First-principles data

## CoFe in Cmmm, orthorhombic, (100)-oriented surface, t_film = 7.0 Å
MACE-MPA-0 (machine-learned potential) results
surface energy γ: 2.58 J/m^2

## Sr2AgO4 in I4/mmm, tetragonal, (001)-oriented surface, t_film = 18.7 Å
DFT-PBE results
computed bandgap energy: 0.00 eV

## WC-type niobium nitride in P-6m2, hexagonal, C dopant on a N site, substituted fraction x = 1/18
DFT-PBEsol results
unit-cell edge length a: 2.939 angstrom
length of lattice vector c: 2.853 angstrom
average distance from the dopant site to its 6 nearest neighbors: 2.216 angstrom
volume change per atom: 0.220 %

## MgCdSe2 in R3m, rhombohedral, neutral Cd-on-Mg antisite defect, 28 atoms per supercell
DFT (r2SCAN) results
average displacement of first-nearest-neighbor atoms away from the defect site: 0.071 angstrom
largest displacement of a host atom: 0.075 angstrom

## CdZnSSe in P3m1, trigonal, (11-20)-oriented surface, t_film = 8.2 Å
PBE0@PBE results
computed minimum vertical band gap: 3.524 eV
measured: Cd0.5Zn0.5S0.5Se0.5 (wurtzite, P63mc): band gap = 2.43 eV (film, 300 K, optical transmission)

## Sr2HfZrN4 in C2/m, monoclinic, (010)-oriented surface, t_film = 5.0 Å
DFT-PBEsol results
EA: 2.50 eV

## AuCuSn2 in P-6m2, neutral Cu-on-Au antisite, 32-atom cell, from the pure elements
DFT-PBEsol results
defect formation energy: 0.40 eV

## SnSi4C3Ge2 in Cm, monoclinic
DFT-PBE results
N(E) within ~0.4 eV of EF: 0.168 states/eV per atom

## TaNbCN in R3m, neutral Ta-on-Nb antisite, 28-atom cell
rev-vdW-DF2 results
N(E) within ~0.4 eV of EF: 0.307 states/eV per atom

## potassium sulphide (K2S) in Fm-3m, cubic, Cl dopant on a S site, substituted fraction x = 1/8
PET-OMat-S (machine-learned potential) results
energy of substitution: -0.25 eV

## zinc-blende copper(I) chloride, (110)-oriented surface, t_film = 9.4 Å
DFT (r2SCAN) results
surface energy γ: 0.08 J/m^2

## C15 HfZn2 in Fd-3m, Ta substituting for Hf, 6.25% Ta
DFT (r2SCAN) results
unit-cell edge length a: 7.264 angstrom
average distance from the dopant site to its 16 nearest neighbors: 3.014 angstrom
volume change per atom: -0.535 %

## zirconium titanate (ZrTiO4) in C2/m, monoclinic, (100)-oriented surface, t_film = 5.1 Å
DFT-PBE results
EA: 3.62 eV

## Sn2SiGe in Imm2, orthorhombic, (110)-oriented surface, slab thickness 8.3 Å, H-passivated
DFT-PBE results
EA: 3.81 eV

## MgCdZn2O4 in P3m1, trigonal, (11-20)-oriented surface, t_film = 6.7 Å
DFT-PBE results
surface energy γ: 0.83 J/m^2

## TaSi2 in P3112, Nb substituting for Ta, 1 in 9
DFT-PBE results
N(E) within ~0.4 eV of EF: 0.305 states/eV per atom

## La2CeIr9 in R3m, rhombohedral
DFT-PBEsol results
V/N: 17.9 A^3/atom

## L12 Fe3Pt, (111)-oriented surface, t_film = 10.6 Å
MEAM (force field) results
surface energy γ: 2.32 J/m^2

## Mg2TiGeO6 in R3, rhombohedral, neutral Ti-on-Mg antisite defect (site 1 of 2), 40-atom cell, μi = μi(pure element)
DFT-PBEsol results
defect formation energy: 0.94 eV

## ε-Cu3Sn in Pmmn, orthorhombic, (100)-oriented surface, t_film = 8.5 Å
DFT-PBEsol results
surface energy γ: 1.08 J/m^2

## BaSn in Cmcm, (100) surface, 10.7 Å film
DFT-PBEsol results
surface energy γ: 0.74 J/m^2

## Cu2InAl3 in Fmm2, orthorhombic, (110)-oriented surface, t_film = 4.3 Å
DFT-PBEsol results
E_vac − EF: 4.52 eV

## gallium arsenide (GaAs)
rev-vdW-DF2 results
V/N: 23.8 A^3/atom
measured: volume = 22.59 Å³/atom (diffraction)

## Sn6GeSi5 in P1, triclinic, neutral vacant Si site (site 1 of 5), 24-atom cell, μi = μi(pure element)
DFT-PBEsol results
remark: doubtful
defect formation energy: 0.85 eV

## CdZnTe2 in P3m1, trigonal, (11-20)-oriented surface, t_film = 9.0 Å
PBE+D3(BJ) results
ionisation energy: 5.42 eV

## LAO (LaAlO3) in I4/mcm, tetragonal, (100)-oriented surface, t_film = 8.1 Å
MACE-MPA-0 (machine-learned potential) results
surface energy γ: 1.13 J/m^2

## GaAl4Sb5 in Cm, monoclinic, neutral vacant Al site (site 1 of 4), 30 atoms per supercell
DFT-PBE results
remark: doubtful
net spin magnetisation per cell: 0.940 μ_B
largest on-site spin moment: 0.116 μ_B

## PdAg3 in P-6m2, (11-20) surface, 7.1 Å film
DFT-PBE results
remark: doubtful
N(E) within ~0.2 eV of EF: 0.362 states/eV per atom

## potassium tetrafluoropalladate(II) (K2PdF4) in I4/mmm, tetragonal, (001)-oriented surface, t_film = 19.2 Å
revPBE results
remark: doubtful
surface energy γ: 0.21 J/m^2

## Ga4TeSeS2, neutral vacant S site (site 1 of 2) in a sheet, 32 atoms per supercell
DFT (r2SCAN) results
computed largest gap near EF: 1.119 eV
computed HOMO-LUMO gap: 1.119 eV

## PtFe in R-3m, rhombohedral, (10-10)-oriented surface, t_film = 3.9 Å
SevenNet-0 (machine-learned potential) results
surface energy γ: 1.56 J/m^2

## ScSbTe3, sheet
DFT-PBEsol results
average two-dimensional elastic modulus E2D: 57.60 N/m